tetragonal AlTiN in I$\bar{4}$m2, tetragonal | r2SCAN | volume per atom: 11.8 Å³ per atom
GeSi3 in P3m1, -1.6% biaxial strain in the (0001) plane | r2SCAN | volume per atom: 20.1 Å³ per atom
rhombohedral ordered InSe$_{0.5}$S$_{0.5}$ in R3m, rhombohedral | LDA | volume per atom: 26.5 Å³ per atom
hexagonal SnIn$_2$Au in P$\bar{6}$m2, hexagonal | r2SCAN | volume per atom: 24.7 Å³ per atom
Zn3CdS4 in P-43m | Stillinger-Weber (force field) | volume per atom: 21.1 Å³ per atom
ScAlN2 in P4/mmm | PBEsol | volume per atom: 9.9 Å³ per atom
tetragonal B$_3$N$_2$As in I$\bar{4}$m2, tetragonal | PBEsol | volume per atom: 8.1 Å³ per atom
LiN3 in R-3m | r2SCAN | volume per atom: 10.8 Å³ per atom
YNiC2 in Amm2 | PBE | volume per atom: 12.2 Å³ per atom
tetragonal AlZr in P4/mmm, tetragonal | PBEsol | volume per atom: 18.8 Å³ per atom
B1 lead telluride | PBEsol | volume per atom: 33.4 Å³ per atom; vs measured: volume = 33.73 Å³/atom (diffraction)
rock-salt scandium nitride in Fm$\bar{3}$m, cubic | r2SCAN | volume per atom: 11.4 Å³ per atom; vs measured: volume = 11.46 Å³/atom (diffraction)
antifluorite lithium sulfide in Fm$\bar{3}$m, cubic | LDA | volume per atom: 14.4 Å³ per atom; vs measured: volume = 15.62 Å³/atom (diffraction)
tetragonal ordered Cd$_{0.5}$Zn$_{0.5}$Se in P$\bar{4}$m2, tetragonal | r2SCAN | volume per atom: 25.7 Å³ per atom
tetragonal ordered AlSb$_{0.5}$P$_{0.5}$ in P$\bar{4}$m2, tetragonal | PET-OMat-S (machine-learned potential) | volume per atom: 25.2 Å³ per atom
tetragonal GaB$_2$N$_2$P in I$\bar{4}$m2, tetragonal | PBEsol | volume per atom: 9.5 Å³ per atom
NaInSe2 in R-3m | PBEsol | volume per atom: 23.7 Å³ per atom; vs measured: volume = 23.79 Å³/atom (diffraction)
cubic zinc telluride, (001) plane strained biaxially by -1.5% | PBEsol | volume per atom: 27.5 Å³ per atom; vs measured: unstrained ZnTe (F-43m): volume = 28.08 Å³/atom (diffraction)
B3 aluminum arsenide, at 3 GPa | GFN1-xTB (tight binding) | volume per atom: 20.9 Å³ per atom; vs measured: AlAs (F-43m) at ambient pressure: volume = 22.67 Å³/atom (diffraction)
rhombohedral La$_2$C in R$\bar{3}$m, rhombohedral | PET-OMAD-S (machine-learned potential) (remark: doubtful: it relaxed to a cell whose proportions differ from the given one's by over 8%) | volume per atom: 26.0 Å³ per atom
Ga3AlAs4 in I-42m | PBEsol+D3(BJ) | volume per atom: 22.5 Å³ per atom
zinc-blende boron phosphide in F$\bar{4}$3m, cubic, at 12 GPa | PBEsol | volume per atom: 10.8 Å³ per atom; vs measured: BP (F-43m) at ambient pressure: volume = 11.77 Å³/atom (diffraction)
AuCu3-type YIn3 in Pm-3m | PET-OMAD-S (machine-learned potential) | volume per atom: 23.8 Å³ per atom; vs measured: volume = 24.33 Å³/atom (diffraction)
B1 titanium carbide, -1% uniaxial strain parallel to [111] | MEAM (force field) | volume per atom: 10.7 Å³ per atom; vs measured: unstrained TiC (Fm-3m): volume = 10.13 Å³/atom (diffraction)